| Compound | Space group | System | Functional | Remark | Result | experiment |
|---|---|---|---|---|---|---|
| ordered Sn₀.₅Ge₀.₅ | Pmma | 6 GPa | PBEsol | - | cell volume per atom 26 Å^3/atom | - |
| K₂HgBiF₆ | Fm3̄m | - | WC | - | DOS(EF) 0.317 states/eV per atom | - |
| PtSi | P6₃/mmc | - | PBEsol | - | formation energy per atom -0.6 eV/atom | PtSi (Pnma): formation enthalpy = -120 kJ/mol (298.15 K) |
| NaZnCO₃F | P6̄m2 | 6 GPa | HSE06@PBE | - | calculated smallest direct gap 4.260 eV | - |
| GaS | - | two-dimensional structure, -0.5% in-plane uniaxial strain perpendicular to the shortest lattice vector | r²SCAN | - | EA 3.7 eV | - |
| InAlNSb | Cm | - | PET-MAD-S 1.6 (machine-learned potential) | doubtful: it relaxed to a cell whose proportions differ from the given one's by over 8% | wavenumber of the lowest-lying optical phonon at the Brillouin zone centre (negative if imaginary) -157.9 cm^-1 | - |
| ordered Mg₀.₅Zn₀.₅Ir₂O₄ | F4̄3m | - | PBEsol+U | - | average electron effective mass 0.48 m_0 | - |
| ordered Ba₀.₅Sr₀.₅TiO₃ | Amm2 | 2 GPa | PET-OMAD-S (machine-learned potential) | - | cell volume per atom 12 Å^3/atom | - |
| Hf₃Nb₃C₂N₄ | C2/m | - | r²SCAN | - | cell volume per atom 11 Å^3/atom | - |
| Ir₄C | Pm3̄m | - | r²SCAN | - | calculated energy gap 0.0 eV | - |
| C₇Sn | Cm | - | r²SCAN | - | D(E) averaged from about 0.2 eV below to about 0.2 eV above EF 0.202 states/eV per atom | - |
| Mn₅Cr₆VO₁₆ | P1 | - | PBE+U | - | max. atomic spin moment ms 4.570 μ_B | - |
| orthorhombic GeS | Pnma | - | PBE+D2 | - | calculated smallest direct gap 1.167 eV | smallest direct gap = 1.6 eV (single crystal, room-temperature absorption) |
| TiCo2Al | P4/mmm | +1% biaxial strain in the (110) plane | EAM (force field) | - | cell volume per atom 14 Å^3/atom | - |
| ordered AsSbSe₁.₅Te₁.₅ | - | two-dimensional structure | PBEsol | - | mean nearest-neighbour distance 2.746 Å; out-of-plane distance between the outermost atoms 7.032 Å; lattice parameter a 3.976 Å; unit cell dimension b 6.913 Å; mean distance between the arsenic site and the 6 closest atoms 2.821 Å | - |
| Nb₂MoRu₉ | P4/mmm | 6 GPa | TPSS | - | D(E) averaged from about 0.4 eV below to about 0.4 eV above EF 1.002 states/eV per atom | - |
| face-centered cubic Co | - | - | r²SCAN | - | cell volume per atom 11 Å^3/atom | volume = 11.13 Å³/atom (291 K, diffraction) |
| In₃GaAl₂N₆ | P3m1 | -1% uniaxial strain parallel to [0001] | PBEsol | - | cell volume per atom 13 Å^3/atom | - |
| Ge2SSe3 | C2 | +1.6% uniaxial strain along [001] | PBE | - | calculated smallest direct gap 1.864 eV | - |
| L10 FeNi | - | - | PBEsol | - | mass per unit volume 8.843 g/cm³; mean nearest-neighbour distance 2.467 Å; lattice parameter a 2.467 Å; cell length c 3.534 Å; mean distance between the iron site and the 12 closest atoms 2.478 Å | a = 2.533, c = 3.582 Å (tetrataenite, X-ray diffraction); FeNi (tetrataenite, P4/mmm): density = 8.28 g/cm³ |
| ordered In₀.₇₅Ga₀.₂₅Te₀.₅Se₀.₅ | P3m1 | under biaxial strain of +1% in the (0001) plane, other dimensions fixed | HSE06@PBE | doubtful: a single step from semilocal orbitals may not be sound here | calculated smallest direct gap 0.571 eV | - |
| SiO2 | I4/mmm | at 6 GPa | PBEsol | - | calculated smallest direct gap 5.534 eV | SiO2 (P42/mnm) at ambient pressure: optical gap = 8.75 eV (single crystal, 290 K, optical absorption threshold) |
| Al₃PAsSb | P3m1 | - | PET-OMat-S (machine-learned potential) | without LO-TO splitting | highest-frequency Γ mode without LO–TO splitting 408 cm^-1 | - |
| β-Sn₃N₄ | - | - | PBE | - | cell volume per atom 17 Å^3/atom | - |
| gamma-CuBr | - | -0.8% uniaxial strain parallel to [110] | PET-MAD-S 1.6 (machine-learned potential) | - | E_strain 0.154 meV atom⁻¹; uniaxial stress σ (positive in tension) -0.264 GPa | - |
| ZrS2 | P42/nmc | - | SCAN | doubtful: it includes the strain energy of another functional's geometry | energy per atom referenced to the Fm3̄m structure -64.07 meV atom⁻¹ | - |
| AlSb | F-43m | +3% biaxial strain in the (111) plane | PBEsol | without LO-TO splitting | highest-frequency Γ mode without LO–TO splitting 304 cm^-1 | unstrained AlSb (F-43m): highest zone-centre phonon = 319 cm⁻¹ (infrared reststrahlen reflectivity) |
| CaCo₂Se₄ | Fd3̄m | - | r²SCAN | - | average electron effective mass 0.47 m_0 | - |
| IrCuAl6 | P-6m2 | - | PBE | - | formation energy per atom -0.3 eV/atom | - |
| ZnHfP2 | R3m | - | PBE | without LO-TO splitting | highest-frequency Γ mode without LO–TO splitting 362 cm^-1 | - |
| Ir₃Ga | Pm3̄m | - | AM05 | - | wavenumber of the lowest-lying optical phonon at the Brillouin zone centre (negative if imaginary) 87.39 cm^-1 | - |
| Mn₂PtNi₅ | P4/mmm | - | r²SCAN | - | formation energy per atom -0.3 eV/atom | - |